Computed values

Compound	Space group	Case	Functional	Remark	Result	measured
CaSiTe4Zn	I-4	-	DFT (r2SCAN)	-	average ε_∞ 6.401; mean long-wavelength refractive index 2.530	-
Cd4SSe3	Amm2	-	GAM	doubtful	average ε_∞ 6.777; mean long-wavelength refractive index 2.603	CdSe0.75S0.25 (alloy, P63mc): refractive index 2.38 (film, transmission)
O4Pb3	Pbam	+4.5% uniaxial strain along [010]	AK13	-	average ε_∞ 5.305; mean long-wavelength refractive index 2.303	unstrained O4Pb3 (minium): refractive index 2.42 (at 589 nm, single listed value)
CdS7SeZn7	P3m1	-	DFT (PBEsol)	doubtful	average ε_∞ 6.410; mean κ_lat (T = 300 K) 7.552 W/m-K; lattice thermal conductivity perpendicular to the c axis at 300 K 8.887 W/m-K; lattice thermal conductivity κ_L along c at 300 K 4.881 W/m-K; directionally averaged lattice thermal conductivity at 300 K without isotope scattering 7.940 W/m-K; mean long-wavelength refractive index 2.532	-